DFT results

Q: What does DFT-r2SCAN give for ScHf2N (space group P3m1)?
A: The shear modulus μ is 80 GPa and the elastic modulus (E) is 200 GPa.

Q: What does DFT-HSE06 give for rock-salt CoO?
A: The net magnetization is 0.00 μ_B/atom.

Task: estimate the DFT-r2SCAN result for ScTi4N4 (space group C2/c).
Answer: shear modulus μ 147 GPa and elastic modulus (E) 360 GPa

Task: estimate the r²SCAN+rVV10 result for the (1-23) Sc3Ge6SbTe12 surface (space group P-1).
Answer: E_surf 0.41 J/m^2

Q: What does DFT-r2SCAN give for NaSc5N5 (space group P4/mmm) (remark: the magnetic order is undecided)?
A: The largest atomic magnetic moment is 0.06 μ_B, the volume magnetization μ0M is 0.06 T and the absolute DOS spin polarization at EF is 32 %.

Task: estimate the r²SCAN, against HSE06's band edges result for interstitial F in Ca2Al6O11 (space group P42/mnm).
Answer: EC − ED 4.14 eV, acceptor level above the VBM 2.47 eV and energy separation between the deepest defect level and the nearest band edge 2.47 eV

Q: What does r²SCAN+rVV10 give for KY2ThSb2Te2 (space group R-3m)?
A: The compression modulus is 46 GPa.

Q: What does r²SCAN+rVV10 give for Ti13Se10S16 (space group P-3m1)?
A: The volume is 20.2 Å³ per atom.

Task: estimate the DFT-r2SCAN result for the (001) surface of Na3BN2 (space group P21/c).
Answer: valence band maximum below the vacuum level 2.50 eV

Task: estimate the DFT-r2SCAN result for Ti4AlSb2 (space group I4/mcm) (remark: the magnetic order is undecided).
Answer: net magnetization 0.53 μ_B/atom

Q: What does DFT-r2SCAN give for Sr8Ca7PdO16 (space group Cmcm)?
A: The volume is 15.5 Å³ per atom.

Task: estimate the DFT-HSE06 result for AgCuMgSiS4 (space group I-4).
Answer: volume 20.4 Å³ per atom

Q: What does r²SCAN+rVV10 give for CsThIr3Si3 (space group P4/nmm)?
A: The net magnetization is 0.00 μ_B/atom.

Task: estimate the DFT-r2SCAN result for the (110) L12 Ni3Pd surface (space group Pm-3m).
Answer: E_surf 2.11 J/m^2

Q: What does DFT-r2SCAN give for CaFe2Al3 (space group P6/mmm)?
A: The ΔEf is -0.19 eV atom⁻¹.

Q: What does DFT-r2SCAN give for Ti2InN (space group P-3m1)?
A: The volume is 14.7 Å³ per atom.

Q: What does r²SCAN+rVV10 give for Pb4Zr3TiO12 (space group I4mm)?
A: The electron density-of-states effective mass is 0.33 m_e, the hole density-of-states effective mass is 1.07 m_e, the smallest splitting between the lowest and next conduction bands near the conduction band minimum is 0.31 eV, the effective electron mass mn* in the direction of lowest mass is 0.27 m_e, the maximum directional electron effective mass is 0.39 m_e and the splitting between the spin-up and spin-down conduction band minima is 0.00 eV.

Task: estimate the DFT-r2SCAN result for Bi2O3 (space group P42/nmc).
Answer: net magnetization 0.00 μ_B/atom

Task: estimate the an estimate of Ce³⁺'s light (r²SCAN+U ΔSCF and a learned potential's force constants) result for Sr2Sc2O5 (space group C2/m).
Answer: estimated Stokes shift for trivalent cerium 0.56 eV and estimated FWHM of each of the two Ce³⁺ emission bands at room temperature 298 meV

Q: What does r²SCAN+U give for VO (space group Cmcm)?
A: The largest atomic magnetic moment is 2.11 μ_B, the volume magnetization μ0M is 0.00 T and the energy of the lowest non-ferromagnetic order relative to the ferromagnetic state is -508 meV per magnetic atom.

Task: estimate the DFT-r2SCAN result for CoPt3Al4 (space group Im-3m).
Answer: density ρ 11.28 g/cm3, formation energy with respect to competing phases 80 meV per atom, E_coh per atom 5.40 eV atom⁻¹ and DOS at the Fermi level 0.28 per eV per atom

Q: What does DFT-r2SCAN give for BaPtO3 (space group Pbca)?
A: The Wulff-shape surface energy Σγ_hkl A_hkl/ΣA_hkl is 0.74 J/m^2, the Wulff area fraction of the main facet family is 49 %, the ECS flatness is 1.05, the equilibrium crystal shape (ECS) elongation is 3.15, the Wulff shape sphericity Ψ is 0.79 and the E_f of a 5 nm nanoparticle is -1.631 eV atom⁻¹.

Q: What does DFT-r2SCAN give for the (10-1) GaV3O9 surface (space group C2/c)?
A: The E_surf is 0.53 J/m^2.

Task: estimate the DFT-r2SCAN result for LaPdZn (space group Pnma).
Answer: net magnetization 0.00 μ_B/atom